{"compound": "Na5Ni3O8", "space_group": "C2/m", "method": "r2SCAN meta-GGA", "E_f [eV/atom]": -1.35}
{"compound": "TlSbB2O6", "space_group": "Cc", "method": "r2SCAN meta-GGA", "V/N [Å^3/atom]": 12.8}
{"compound": "iron molybdenum iodide FeMoI5", "space_group": "C2/m", "method": "r2SCAN+U+rVV10", "V/N [Å^3/atom]": 37.9}
{"compound": "Pb3O2(SO4)", "space_group": "P21/m", "method": "r2SCAN+rVV10", "E_f [eV/atom]": -1.49, "lab value": "formation enthalpy -334.4 kcal/mol, or -1.45 eV/atom (298 K)"}
{"compound": "potassium copper sulfide K3CuS2", "space_group": "Ibam", "method": "HSEsol", "V/N [Å^3/atom]": 30.0}
{"compound": "KMn3AsTe2", "space_group": "Immm", "method": "r2SCAN meta-GGA", "net magnetization [Bohr magnetons per atom]": 0.00}
{"compound": "Ca2Mn3Sb2O12", "space_group": "R3", "method": "r2SCAN meta-GGA", "V/N [Å^3/atom]": 12.0}
{"compound": "HfMnP", "space_group": "Pnma", "method": "LDA with spin-orbit coupling, self-consistent", "self-consistent anisotropy constant K in LDA [MJ/m³]": 0.12}
{"compound": "manganese palladium fluoride MnPdF4", "space_group": "Pmn21", "method": "r2SCAN+U", "calculated density [g/cm3]": 4.84, "ΔE vs. competing phases [meV per atom]": 15}
{"compound": "antifluorite Rb2O", "method": "r2SCAN+rVV10", "V/N [Å^3/atom]": 25.0, "lab value": "volume 25.52 Å³/atom (diffraction)"}
{"compound": "potassium titanium fluoride KTi2F7", "space_group": "Fmmm", "method": "r2SCAN+U", "net magnetization [Bohr magnetons per atom]": 0.00}
{"compound": "LuBiCl6", "space_group": "P21/m", "method": "HSE06 hybrid DFT", "calculated electronic band gap [eV]": 4.54}
{"compound": "gamma''-NbNi3", "method": "DFT (PBE)", "calculated density [g/cm3]": 9.00, "ΔE vs. competing phases [meV per atom]": 7, "cohesion energy [eV/atom]": 5.62, "total DOS at the Fermi energy [per eV per atom]": 0.42}
{"compound": "calcium cadmium oxide CaCdO2", "space_group": "I41/amd", "method": "HSE06 hybrid DFT", "calculated E_g (direct) [eV]": 3.51, "lab value": "Cd0.5Ca0.5O (alloy, Fm-3m): optical gap 2.83 eV"}
{"compound": "potassium tantalum telluride KTaTe2", "space_group": "R-3m", "method": "HSE06 hybrid DFT", "calculated electronic band gap [eV]": 0.00}
{"compound": "intermetallic BaIr2Sn2", "space_group": "I4/mmm", "system": "spin-paired calculation", "method": "r2SCAN meta-GGA", "calculated electronic band gap [eV]": 0.00}
{"compound": "sodium cadmium molybdenum fluoride NaCdMoF6", "space_group": "P312", "method": "r2SCAN+U", "remark": "the magnetic order is undecided", "net magnetization [Bohr magnetons per atom]": 0.00}
{"compound": "Zn3FeSe4", "space_group": "Cm", "method": "r2SCAN meta-GGA", "V/N [Å^3/atom]": 22.7}
{"compound": "Ni3SnBiS2", "space_group": "R-3m", "method": "r2SCAN meta-GGA", "V/N [Å^3/atom]": 17.2}
{"compound": "Rb3Pt2Sc3S10", "space_group": "Cm", "method": "r2SCAN meta-GGA", "net magnetization [Bohr magnetons per atom]": 0.00}
{"compound": "mercury gallium selenide HgGa2Se4", "space_group": "I-42m", "method": "HSEsol", "net magnetization [Bohr magnetons per atom]": 0.00}
{"compound": "Sb2O2S", "space_group": "I4/mmm", "method": "HSE06 hybrid DFT", "calculated electronic band gap [eV]": 0.72}
{"compound": "lithium yttrium aluminum silicide Li4Y3Al3Si4", "space_group": "Immm", "method": "DFT (PBE)", "E_f [eV/atom]": -0.46}
{"compound": "rubidium nickel phosphide Rb2NiP2", "space_group": "Cmcm", "method": "r2SCANh", "r²SCANh bandgap E_g [eV]": 1.51}
{"compound": "actinium chromium rhenium oxide AcCrReO6", "space_group": "F-43m", "method": "r2SCAN meta-GGA", "largest atom-resolved magnetic moment [μ_B]": 2.13, "magnetic polarization J [T]": 0.20, "absolute value of the spin polarization at E_F [%]": 100, "energy of the lowest non-ferromagnetic order relative to the ferromagnetic state [meV per magnetic atom]": 181}
{"compound": "osmium gallium boride Os6GaB3", "space_group": "P-6m2", "method": "r2SCAN meta-GGA", "rigidity modulus [GPa]": 193, "tensile modulus [GPa]": 487}
{"compound": "chalcopyrite AgFeSe2", "space_group": "I-42d", "system": "transition: Néel", "method": "PBE+U linear response, mean field", "linear-response MFA antiferromagnetic transition temperature T_N [K]": 965}
{"compound": "cobalt zinc germanide CoZnGe", "space_group": "Imm2", "method": "r2SCAN meta-GGA", "E_f [eV/atom]": -0.04}
{"compound": "NaNbO3", "space_group": "Pmc21", "method": "r2SCAN meta-GGA", "calculated density [g/cm3]": 4.58, "ΔE vs. competing phases [meV per atom]": -49, "cohesion energy [eV/atom]": 5.95, "lab value": "NaNbO3 (orthorhombic, Pbcm): density 4.55 g/cm³"}
{"compound": "BeSiO3", "space_group": "Cc", "method": "r2SCAN meta-GGA", "E_f [eV/atom]": -2.92}
{"compound": "ordered Zr0.5Ti0.5C", "space_group": "R-3m", "method": "r2SCAN meta-GGA", "net magnetization [Bohr magnetons per atom]": 0.00}
{"compound": "AlAsO4", "space_group": "I41md", "method": "DFT (PBE)", "net magnetization [Bohr magnetons per atom]": 0.00}